Crystal	Space group	System	Method	Remark	Result	measured
ordered Zn0.25Cd0.75Te	P-43m	ε = -3.6% along [110], all other strain components zero	bond-order (force field)	-	E_strain 8.889 meV atom⁻¹; axial stress under uniaxial loading (tensile positive) -2.489 GPa	-
ordered Hf0.5Zr0.5O2	I-4m2	at the lattice parameters of HfTiO4	GW (G0W0@PBE)	-	computed E_gap 6.0 eV	-
Zn2CdMgTe4	Cm	(001) plane strained biaxially by -0.75%	LDA	-	volume 30 Å^3/atom	-
Li2PdH4	I4/mmm	-	MACE-MPA-0+D3(BJ) (machine-learned potential)	without LO-TO splitting	top zone-centre optical mode 1824 cm⁻¹	-
PbSi5	C2/m	(010) plane strained biaxially by +3%	PET-OMat-S (machine-learned potential)	-	volume 24 Å^3/atom	-
BiLa2Sb3	Aem2	(001) plane strained biaxially by -1%	PBEsol	doubtful	DOS near E_F (about ±0.4 eV) 0.430 states/eV per atom; E_strain 2.102 meV atom⁻¹	-
4H-SiC	-	-	r2SCAN+rVV10	doubtful: it includes the strain energy of another functional's geometry	relative total energy (R3m phase taken as zero) -0.49 meV atom⁻¹	-
ScTlK2Br6	Fm-3m	-	PBEsol	-	computed E_gap 2.7 eV	-
SnSi5C6	P3m1	uniaxial strain ∥ [0001]: +2.4%	PBE+D3	-	computed minimum direct band gap 2.030 eV	-
ordered In0.5Al0.5Sb	R3m	-	PBEsol	-	computed E_gap 0.4 eV	-
Al3Cd5	Amm2	(001) plane strained biaxially by -1.5%	PBEsol	-	length of lattice vector a 5.107 Å; cell parameter along the b axis 5.594 Å; min. Cd–1NN distance 2.796 Å	-
ZrSi	Fm-3m	-	SCAN	-	volume 20 Å^3/atom	ZrSi (Cmcm): volume 17.49 Å³/atom (diffraction)